{"formula": "indium monoantimonide", "sg": "Immm, orthorhombic", "expt.": "InSb (F-43m): volume = 33.85 Å³/atom (diffraction)", "xc": "DFT-PBE", "volume [Å³/atom]": 28.2}
{"formula": "hcp platinum", "sg": "P6₃/mmc, hexagonal", "case": "(0001)-plane biaxial strain: +4.5%", "expt.": "unstrained Pt (Fm-3m): volume = 15.09 Å³/atom (diffraction)", "xc": "MACE-MPA-0 (machine-learned potential)", "volume [Å³/atom]": 16.5}
{"formula": "epsilon-elemental iron", "expt.": "Fe (Im-3m): volume = 11.76 Å³/atom (298 K, diffraction)", "xc": "PET-OMat-S (machine-learned potential)", "volume [Å³/atom]": 10.2}
{"formula": "Cd1 Li2 P2 Zn1", "sg": "R3m, rhombohedral", "xc": "DFT-PBE", "volume [Å³/atom]": 17.5}
{"formula": "Pt3 Si4 Ti1", "sg": "Pm, monoclinic", "case": "under 1.5 GPa pressure", "xc": "PET-OMAD-S (machine-learned potential)", "volume [Å³/atom]": 14.8}
{"formula": "Cd2 Hg1 S4 Zn1", "sg": "P3m1, trigonal", "xc": "Stillinger-Weber (force field)", "volume [Å³/atom]": 23.5}
{"formula": "Co1 Li2 Mn1 P2", "sg": "P-4m2, tetragonal", "xc": "PBE+rVV10L", "volume [Å³/atom]": 13.3}
{"formula": "In1 O2 P1 Zn2", "sg": "I4/mmm, tetragonal", "xc": "DFT-PBE", "volume [Å³/atom]": 15.5}